Computed values

Crystal; Symmetry; Case; Method; Result; measured
BN; P-6m2; -; HSE03; calculated band gap 5.4 eV; optical gap 6.04 eV (deep-UV cryogenic micro-photoluminescence of the exciton)
SrZrO3; Pnma; +1.5% biaxial strain in the (001) plane; HSE06@PBE; calculated smallest direct gap 5.659 eV; -
Cd4SeTe5Zn2; Pmm2, no. 25; +2.4% biaxial strain parallel to (010), zero out-of-plane strain; DFT-r2SCAN; "mean distance to the nearest neighbour 2.751 Å; shortest distance from Cd to its first shell of neighbours 2.719 Å; longest distance from Cd to its first shell of neighbours 2.873 Å"; -
NaCl-type barium sulfide; -; -; rSCAN; calculated band gap 2.6 eV; band gap 3.81 eV (NaCl structure, 2 K, indirect, X-Gamma)